DFT results

compound; space group; experimental value; functional; remark; result
CdZnSn; P6₃mc, No. 186; -; PET-MAD-S 1.6 (machine-learned potential); -; "elastic constant C44 12.19 GPa; Poisson's ratio (Hill average) 0.389; longitudinal speed of sound in a polycrystal 3.109 km/s; transverse speed of sound in a polycrystal 1.327 km/s; elastic Debye temperature 158.6 K"
Ni2AuIn; P4/mmm; -; DFT-HSE06; -; "elastic constant C44 94.14 GPa; Poisson's ratio (Hill average) 0.320; longitudinal speed of sound in a polycrystal 4.425 km/s; transverse speed of sound in a polycrystal 2.278 km/s; elastic Debye temperature 312.3 K"
TiTaW₂Mo₄; P4/mmm, No. 123; -; PET-MAD-S 1.6 (machine-learned potential); -; "elastic constant C44 79.46 GPa; Poisson's ratio (Hill average) 0.301; longitudinal speed of sound in a polycrystal 4.935 km/s; transverse speed of sound in a polycrystal 2.632 km/s; elastic Debye temperature 346.9 K"
RhNiSi₂; P4mm, No. 99; -; SevenNet-l3i5 (machine-learned potential); doubtful: it relaxed to a cell whose proportions differ from the given one's by over 8%; "elastic constant C44 79.51 GPa; Poisson's ratio (Hill average) 0.378"
NiCu₂Al; P4/mmm, No. 123; -; PET-OMAD-S (machine-learned potential); -; "elastic constant C44 94.54 GPa; Poisson's ratio (Hill average) 0.315"
Sr₂TiGaN; P4/mmm, No. 123; -; SevenNet-l3i5 (machine-learned potential); -; "elastic constant C44 34.38 GPa; Poisson's ratio (Hill average) 0.365; longitudinal speed of sound in a polycrystal 4.261 km/s; transverse speed of sound in a polycrystal 1.966 km/s; elastic Debye temperature 228.6 K"
WTi₄C₅; P-6m2, No. 187; -; MACE-MPA-0 (machine-learned potential); -; "elastic constant C44 16.57 GPa; Poisson's ratio (Hill average) 0.395"
VPt₃Zn₂; P4/mmm, No. 123; -; PET-OMat-S (machine-learned potential); -; "elastic constant C44 81.56 GPa; Poisson's ratio (Hill average) 0.324; longitudinal speed of sound in a polycrystal 4.404 km/s; transverse speed of sound in a polycrystal 2.249 km/s; elastic Debye temperature 307.4 K"
CaLiScIn; F-43m, No. 216; -; DFT-PBEsol; -; "elastic constant C44 40.33 GPa; Poisson's ratio (Hill average) 0.240; longitudinal speed of sound in a polycrystal 4.710 km/s; transverse speed of sound in a polycrystal 2.755 km/s; elastic Debye temperature 315.5 K"
ScPdAgZn; F-43m; -; DFT-HSE06; -; "elastic constant C44 46.59 GPa; Poisson's ratio (Hill average) 0.376; longitudinal speed of sound in a polycrystal 4.261 km/s; transverse speed of sound in a polycrystal 1.900 km/s; elastic Debye temperature 248.8 K"
CsBaCO₃F; P-6m2, No. 187; -; DFT-PBEsol; -; "elastic constant C44 11.97 GPa; Poisson's ratio (Hill average) 0.317; longitudinal speed of sound in a polycrystal 3.884 km/s; transverse speed of sound in a polycrystal 2.010 km/s; elastic Debye temperature 249.7 K"
Ba₂TiS₂Te₂; I4/mmm, No. 139; -; SevenNet-l3i5 (machine-learned potential); -; "elastic constant C44 5.09 GPa; Poisson's ratio (Hill average) 0.313; longitudinal speed of sound in a polycrystal 3.101 km/s; transverse speed of sound in a polycrystal 1.617 km/s; elastic Debye temperature 173.2 K"
SrLa₂Se₂F₄; I4/mmm, No. 139; -; SevenNet-0+D3(BJ) (machine-learned potential); -; "elastic constant C44 28.61 GPa; Poisson's ratio (Hill average) 0.292; longitudinal speed of sound in a polycrystal 4.251 km/s; transverse speed of sound in a polycrystal 2.305 km/s; elastic Debye temperature 287.8 K"
NbOsSb; F-43m, No. 216; -; DFT-HSE06; -; "elastic constant C44 87.74 GPa; Poisson's ratio (Hill average) 0.317; longitudinal speed of sound in a polycrystal 5.323 km/s; transverse speed of sound in a polycrystal 2.756 km/s; elastic Debye temperature 341.1 K"
CsInS₂; I4/mcm, No. 140; -; PET-OMAD-S (machine-learned potential); -; "elastic constant C44 9.03 GPa; Poisson's ratio (Hill average) 0.260; longitudinal speed of sound in a polycrystal 2.967 km/s; transverse speed of sound in a polycrystal 1.691 km/s; elastic Debye temperature 181.8 K"
Sr₂PCl; R-3m, No. 166; -; PET-OMat-S (machine-learned potential); -; "elastic constant C44 13.99 GPa; Poisson's ratio (Hill average) 0.252; longitudinal speed of sound in a polycrystal 4.018 km/s; transverse speed of sound in a polycrystal 2.314 km/s; elastic Debye temperature 244.6 K"
AgCu₃Al₂; P3m1, No. 156; -; PET-OMat-S (machine-learned potential); -; "elastic constant C44 15.18 GPa; Poisson's ratio (Hill average) 0.419; longitudinal speed of sound in a polycrystal 4.424 km/s; transverse speed of sound in a polycrystal 1.651 km/s; elastic Debye temperature 230.9 K"
Zr₂PdAu; P4/mmm, No. 123; -; DFT-r2SCAN; -; elastic constant C44 64.34 GPa
InGa₂P₂As; I-4m2, No. 119; -; PET-OMat-S (machine-learned potential); -; "elastic constant C44 46.92 GPa; Poisson's ratio (Hill average) 0.261; Vickers hardness (empirical estimate) 5.524 GPa; longitudinal speed of sound in a polycrystal 4.972 km/s; transverse speed of sound in a polycrystal 2.827 km/s; elastic Debye temperature 326.0 K"
Zr6NiIn2; P-62m; -; SevenNet-l3i5 (machine-learned potential); -; "elastic constant C44 31.16 GPa; Poisson's ratio (Hill average) 0.384; longitudinal speed of sound in a polycrystal 4.206 km/s; transverse speed of sound in a polycrystal 1.823 km/s; elastic Debye temperature 219.4 K"
Ti₅NbC₃N₃; P3m1, No. 156; -; PET-MAD-S 1.6 (machine-learned potential); -; "elastic constant C44 191.3 GPa; Poisson's ratio (Hill average) 0.238; longitudinal speed of sound in a polycrystal 9.337 km/s; transverse speed of sound in a polycrystal 5.478 km/s; elastic Debye temperature 837.1 K"
HfNbMo2; P4/mmm; -; PET-OMAD-S (machine-learned potential); -; "elastic constant C44 28.61 GPa; Poisson's ratio (Hill average) 0.393; longitudinal speed of sound in a polycrystal 4.373 km/s; transverse speed of sound in a polycrystal 1.838 km/s; elastic Debye temperature 240.7 K"
Rh2AgSn; Fm-3m; -; DFT-HSE06; -; "elastic constant C44 87.69 GPa; Poisson's ratio (Hill average) 0.348; longitudinal speed of sound in a polycrystal 4.843 km/s; transverse speed of sound in a polycrystal 2.339 km/s; elastic Debye temperature 312.3 K"
LiCdSeI; R3m, No. 160; -; PET-OMat-S (machine-learned potential); -; "elastic constant C44 7.06 GPa; Poisson's ratio (Hill average) 0.336; longitudinal speed of sound in a polycrystal 3.041 km/s; transverse speed of sound in a polycrystal 1.511 km/s; elastic Debye temperature 160.2 K"
HfAg₂In; Fm-3m, No. 225; -; DFT-PBEsol; -; "elastic constant C44 69.00 GPa; Drude plasma energy (mean over directions) 5.162 eV; resistivity times mean free path, ρλ (mean over directions) 13.66 10⁻¹⁶ Ω m²; Poisson's ratio (Hill average) 0.391"
ZrZnGe2; P4/nmm; -; DFT-HSE06; -; "elastic constant C44 79.08 GPa; Poisson's ratio (Hill average) 0.238; longitudinal speed of sound in a polycrystal 5.328 km/s; transverse speed of sound in a polycrystal 3.123 km/s; elastic Debye temperature 399.7 K"
LaYO₂; R-3m, No. 166; -; MACE-MPA-0 (machine-learned potential); -; "elastic constant C44 40.02 GPa; Poisson's ratio (Hill average) 0.307; longitudinal speed of sound in a polycrystal 5.647 km/s; transverse speed of sound in a polycrystal 2.980 km/s; elastic Debye temperature 358.3 K"
Ca2LaY; P4mm; -; PET-OMat-S (machine-learned potential); -; "elastic constant C44 15.00 GPa; Poisson's ratio (Hill average) 0.290; longitudinal speed of sound in a polycrystal 3.288 km/s; transverse speed of sound in a polycrystal 1.788 km/s; elastic Debye temperature 176.2 K"
Co₂Ni₃Ag; P4/mmm, No. 123; -; EAM (force field); -; "elastic constant C44 70.41 GPa; Poisson's ratio (Hill average) 0.340; longitudinal speed of sound in a polycrystal 4.750 km/s; transverse speed of sound in a polycrystal 2.337 km/s; elastic Debye temperature 339.1 K"
LuIn₂GaO₆; P-6m2, No. 187; -; PET-OMat-S (machine-learned potential); -; "elastic constant C44 64.32 GPa; Poisson's ratio (Hill average) 0.336; longitudinal speed of sound in a polycrystal 5.603 km/s; transverse speed of sound in a polycrystal 2.788 km/s; elastic Debye temperature 394.1 K"
alpha-titanium; -; C44 = 47 GPa (hcp alpha, single crystal, ultrasonic), Poisson's ratio = 0.321 (isotropic), longitudinal speed of sound = 6100 m/s (typical value), transverse speed of sound = 3182 m/s, or 3.182 km/s (293 K), Debye temperature = 420 K (α, calorimetric); PET-OMAD-S (machine-learned potential); -; "elastic constant C44 41.94 GPa; Poisson's ratio (Hill average) 0.308; longitudinal speed of sound in a polycrystal 6.020 km/s; transverse speed of sound in a polycrystal 3.168 km/s; elastic Debye temperature 412.5 K"
SrTbZn₂Ga₂; P-3m1, No. 164; -; PET-OMat-S (machine-learned potential); -; "elastic constant C44 22.28 GPa; Poisson's ratio (Hill average) 0.211; longitudinal speed of sound in a polycrystal 3.766 km/s; transverse speed of sound in a polycrystal 2.280 km/s; elastic Debye temperature 263.9 K"